Calculated properties

Compound  Symmetry  System  Method  Remark  Result  measured
ScMg  Pm-3m  on the lattice of ScAg  DFT (LDA)  -  single-crystal elastic constant C44 66.76 GPa; isotropically averaged Drude plasma energy 4.286 eV; ⟨ρλ⟩ (orientational average) 8.907 10⁻¹⁶ Ω m²; Voigt-Reuss-Hill Poisson ratio ν_VRH 0.344  -
trigonal TiSiC2  P3m1  -  PET-OMAD-S (machine-learned potential)  -  single-crystal elastic constant C44 66.63 GPa; Voigt-Reuss-Hill Poisson ratio ν_VRH 0.308; aggregate compressional wave velocity VP 8.922 km/s; transverse wave speed cT in a polycrystalline solid 4.698 km/s; Debye temperature from elastic constants 691.0 K  -
rhombohedral AgCuAl2  R3m  -  PET-OMAD-S (machine-learned potential)  -  single-crystal elastic constant C44 10.01 GPa; Voigt-Reuss-Hill Poisson ratio ν_VRH 0.404; aggregate compressional wave velocity VP 4.525 km/s; transverse wave speed cT in a polycrystalline solid 1.814 km/s; Debye temperature from elastic constants 248.3 K  -
rhombohedral HfTiWC2  R3m  -  MACE-MPA-0 (machine-learned potential)  -  single-crystal elastic constant C44 63.34 GPa; Voigt-Reuss-Hill Poisson ratio ν_VRH 0.317; aggregate compressional wave velocity VP 5.556 km/s; transverse wave speed cT in a polycrystalline solid 2.877 km/s; Debye temperature from elastic constants 413.7 K  -
wurtzite InN  P63mc  -0.5% uniaxial strain along [0001]  DFT-PBEsol  -  single-crystal elastic constant C44 48.07 GPa; strain-induced change in total energy 0.216 meV/atom; applied uniaxial stress (σ > 0 for tension) -0.858 GPa; Voigt-Reuss-Hill Poisson ratio ν_VRH 0.326; aggregate compressional wave velocity VP 5.477 km/s; transverse wave speed cT in a polycrystalline solid 2.786 km/s  InN (P63mc): C44 = 55 GPa (film, grazing-incidence inelastic x-ray scattering)
tetragonal TiAgCuAl  P4mm  -  EAM (force field)  -  single-crystal elastic constant C44 47.84 GPa; Voigt-Reuss-Hill Poisson ratio ν_VRH 0.359; aggregate compressional wave velocity VP 4.765 km/s; transverse wave speed cT in a polycrystalline solid 2.234 km/s; Debye temperature from elastic constants 296.3 K  -
tetragonal tantalum monophosphide (TaP)  I4_1md  -  DFT-PBEsol  -  single-crystal elastic constant C44 119.3 GPa; Voigt-Reuss-Hill Poisson ratio ν_VRH 0.264; aggregate compressional wave velocity VP 5.813 km/s; transverse wave speed cT in a polycrystalline solid 3.293 km/s; Debye temperature from elastic constants 437.6 K  -
antifluorite disodium telluride  -  -  DFT-PBEsol  -  single-crystal elastic constant C44 11.86 GPa; Voigt-Reuss-Hill Poisson ratio ν_VRH 0.263; aggregate compressional wave velocity VP 3.415 km/s; transverse wave speed cT in a polycrystalline solid 1.936 km/s; Debye temperature from elastic constants 202.3 K  -
cubic YHg  Pm-3m  -  DFT-PBEsol  -  single-crystal elastic constant C44 39.05 GPa; Voigt-Reuss-Hill Poisson ratio ν_VRH 0.335; aggregate compressional wave velocity VP 3.377 km/s; transverse wave speed cT in a polycrystalline solid 1.682 km/s; Debye temperature from elastic constants 193.1 K  -
wurtzite zinc monoselenide  -  -  PET-OMAD-S (machine-learned potential)  -  single-crystal elastic constant C44 24.68 GPa; Voigt-Reuss-Hill Poisson ratio ν_VRH 0.303; aggregate compressional wave velocity VP 4.383 km/s; transverse wave speed cT in a polycrystalline solid 2.328 km/s; Debye temperature from elastic constants 274.9 K  ZnSe (F-43m): Poisson's ratio = 0.28 (polycrystal, CVD), longitudinal speed of sound = 4.27 km/s (298 K), transverse speed of sound = 2.46 km/s; ZnSe (sphalerite, F-43m): Debye temperature = 278 K (0 K)
Al  Fm-3m  -  DFT-PBEsol  -  single-crystal elastic constant C44 39.11 GPa; Voigt-Reuss-Hill Poisson ratio ν_VRH 0.315; aggregate compressional wave velocity VP 6.826 km/s; transverse wave speed cT in a polycrystalline solid 3.547 km/s; Debye temperature from elastic constants 467.5 K  C44 = 28 GPa (fcc, single crystal, 300 K, literature measurements), Poisson's ratio = 0.34 (bulk), longitudinal speed of sound = 6.4 km/s (isotropic material), transverse speed of sound = 3.04 km/s (approximate), Debye temperature = 398 K (representative value)
LuLi  Pm-3m  -  DFT-PBEsol  -  single-crystal elastic constant C44 32.39 GPa; isotropically averaged Drude plasma energy 3.770 eV; ⟨ρλ⟩ (orientational average) 13.33 10⁻¹⁶ Ω m²; Voigt-Reuss-Hill Poisson ratio ν_VRH 0.233; aggregate compressional wave velocity VP 3.151 km/s; transverse wave speed cT in a polycrystalline solid 1.859 km/s  -
Heusler TiCu2In  -  -  DFT-PBEsol  -  single-crystal elastic constant C44 91.35 GPa; Voigt-Reuss-Hill Poisson ratio ν_VRH 0.330; aggregate compressional wave velocity VP 4.995 km/s; transverse wave speed cT in a polycrystalline solid 2.519 km/s; Debye temperature from elastic constants 343.6 K  -
tetragonal WCo2Al  P4/mmm  -  SevenNet-0 (machine-learned potential)  -  single-crystal elastic constant C44 87.16 GPa; Voigt-Reuss-Hill Poisson ratio ν_VRH 0.395; aggregate compressional wave velocity VP 5.245 km/s; transverse wave speed cT in a polycrystalline solid 2.183 km/s; Debye temperature from elastic constants 315.8 K  -
ScYAl2N4  R3m  -  PET-OMat-S (machine-learned potential)  -  single-crystal elastic constant C44 125.4 GPa; Voigt-Reuss-Hill Poisson ratio ν_VRH 0.237; aggregate compressional wave velocity VP 8.767 km/s; transverse wave speed cT in a polycrystalline solid 5.150 km/s; Debye temperature from elastic constants 769.9 K  -
tetragonal W3Re  P4_2/mmc  -  MACE-MPA-0 (machine-learned potential)  -  single-crystal elastic constant C44 74.67 GPa; Voigt-Reuss-Hill Poisson ratio ν_VRH 0.366; aggregate compressional wave velocity VP 4.880 km/s; transverse wave speed cT in a polycrystalline solid 2.240 km/s; Debye temperature from elastic constants 298.2 K  W0.75Re0.25 (alloy, A2 (bcc), Im-3m): Debye temperature = 351 K (calorimetric, low-temperature limit)
trigonal TiPtAl2  P3m1  -  DFT-PBEsol  -  single-crystal elastic constant C44 53.56 GPa; Voigt-Reuss-Hill Poisson ratio ν_VRH 0.324; aggregate compressional wave velocity VP 5.071 km/s; transverse wave speed cT in a polycrystalline solid 2.585 km/s; Debye temperature from elastic constants 345.9 K  -
calcite-type zinc(II) carbonate  -  -  PET-OMAD-S (machine-learned potential)  -  single-crystal elastic constant C44 43.00 GPa; Voigt-Reuss-Hill Poisson ratio ν_VRH 0.301; aggregate compressional wave velocity VP 6.765 km/s; transverse wave speed cT in a polycrystalline solid 3.607 km/s; Debye temperature from elastic constants 569.9 K  -
tetragonal niobium monoarsenide (NbAs)  I4_1md  -  DFT-PBEsol  -  single-crystal elastic constant C44 93.27 GPa; Voigt-Reuss-Hill Poisson ratio ν_VRH 0.271; aggregate compressional wave velocity VP 6.134 km/s; transverse wave speed cT in a polycrystalline solid 3.437 km/s; Debye temperature from elastic constants 441.6 K  Debye temperature = 450 K (Weyl semimetal phase, single crystal, calorimetric, thermal relaxation calorimetry)
rhombohedral Al2NP  R3m  -  PET-MAD-S 1.6+D3(BJ) (machine-learned potential)  -  single-crystal elastic constant C44 61.13 GPa; Voigt-Reuss-Hill Poisson ratio ν_VRH 0.269; HV (empirical estimate) 10.25 GPa; aggregate compressional wave velocity VP 8.774 km/s; transverse wave speed cT in a polycrystalline solid 4.930 km/s; Debye temperature from elastic constants 666.5 K  -
copper (Cu)  -  -  rev-vdW-DF2  -  single-crystal elastic constant C44 75.81 GPa; Voigt-Reuss-Hill Poisson ratio ν_VRH 0.342; aggregate compressional wave velocity VP 4.832 km/s; transverse wave speed cT in a polycrystalline solid 2.367 km/s; Debye temperature from elastic constants 345.4 K  C44 = 75 GPa (single crystal, 300 K), Poisson's ratio = 0.343 (annealed), longitudinal speed of sound = 4.726 km/s (298 K), transverse speed of sound = 2260 m/s (mean value), Debye temperature = 343 K (low-temperature value)
TiNbTaAl5  P4/mmm  -  PET-MAD-S 1.6 (machine-learned potential)  -  single-crystal elastic constant C44 78.08 GPa; Voigt-Reuss-Hill Poisson ratio ν_VRH 0.313  -
tetragonal Hf2VTiN4  I4/mmm  -  PET-OMat-S (machine-learned potential)  not the ground state  single-crystal elastic constant C44 95.77 GPa; Voigt-Reuss-Hill Poisson ratio ν_VRH 0.271; aggregate compressional wave velocity VP 6.460 km/s; transverse wave speed cT in a polycrystalline solid 3.621 km/s; Debye temperature from elastic constants 545.0 K  -
2H-zinc monosulfide  -  external pressure of 5 GPa  PET-OMAD-S (machine-learned potential)  -  single-crystal elastic constant C44 27.35 GPa; Voigt-Reuss-Hill Poisson ratio ν_VRH 0.346; aggregate compressional wave velocity VP 5.648 km/s; transverse wave speed cT in a polycrystalline solid 2.738 km/s; Debye temperature from elastic constants 348.6 K  ZnS (P63mc) at ambient pressure: C44 = 28.6 GPa, Poisson's ratio = 0.31 (single crystal); ZnS (phase not stated) at ambient pressure: longitudinal speed of sound = 5.51 km/s, Debye temperature = 315 K; ZnS (sphalerite, F-43m) at ambient pressure: transverse speed of sound = 2.56 km/s